First-principles data

compound  space group  case  functional  remark  result
Gd1 Na1 O2  R-3m, No. 166  -  an estimate of Ce³⁺'s light (PBEsol ΔSCF and a learned potential's force constants, scaled to measurement)  -  estimated Ce³⁺ 5d→4f emission energy 2.66 eV
Cu2 Mn3 Ni1 O8  P4332, No. 212  -  r²SCAN  -  calculated band gap 0.5 eV
half-Heusler ZrRhSb  -  -  DD-RSH-CAM with spin-orbit coupling  -  calculated band gap 1.3 eV
Al1 Nd5 Se4  I4/m, No. 87  -  r2SCAN+rVV10  -  volume 27 Å^3/atom
Eu3 Nb1 O6  P21/c, No. 14  -  r²SCAN  -  volume 14 Å^3/atom
As1 Bi7 Ca12 Ge12 O48  R-3, No. 148  -  r2SCANh  -  ΔEf -2.2 eV per atom
B2 Rb2 Se7  C2/c, No. 15  (11-1) surface  r²SCAN  -  ionization energy 4.4 eV
Ba4GeSiSe8  Pmc21  -  r2SCAN+rVV10  -  magnetic moment 0.0 μB/atom
Ga1 Gd1 Pd2  Pnma, No. 62  -  r²SCAN  the magnetic order is undecided  maximum magnetic moment on an individual atom 7.10 Bohr magnetons; saturation magnetisation μ_0M_s 1.16 T; Fermi-level spin polarization magnitude 2 %; lowest energy among non-FM spin configurations, referenced to FM 0.0 meV per magnetic atom
Ag1 In1 Se3 Zn1  C2221, No. 20  -  the study of doping limits (r2SCAN, against HSE06's band edges)  -  EF − EV at the p-type doping limit 0.37 eV; E_CBM − E_pin for n-type doping -0.04 eV; larger of the n-type and p-type doping limits 0.37 eV
Mg4Te3S  Pmm2  As on Te's site  r2SCAN+rVV10, against HSE06's band edges  -  defect acceptor level above the valence band edge 1.07 eV; energy separation between the deepest defect level and the nearest band edge 1.07 eV
Al1 Fe3 Mn4  Immm, No. 71  -  r²SCAN  -  electronic density of states at the Fermi level N(EF) 0.531 per eV per atom
O3 Pd1 S1  C2/m, No. 12  (010) surface  r2SCAN+rVV10  -  ionization energy 6.8 eV
Mn3 N1  P6322, No. 182  -  optB86b-vdW  -  maximum magnetic moment on an individual atom 1.63 Bohr magnetons; saturation magnetisation μ_0M_s 0.00 T; Fermi-level spin polarization magnitude 0.00 %; lowest energy among non-FM spin configurations, referenced to FM -65 meV per magnetic atom
C40 TiSi2  -  dilute Bi solute  r²SCAN  -  heat of solution of bismuth on the silicon sublattice 2.19 eV; heat of solution of bismuth on the silicon sublattice at the solubility limit 2.19 eV; relaxation volume of Bi on the Si site 14.2 Å^3; binding energy E_bind of the Bi–vacancy pair (Bi on the Si sublattice) 1.02 eV
Mg5Nb5O17  Pnnm  -  r²SCAN  -  magnetic moment 0.0 μB/atom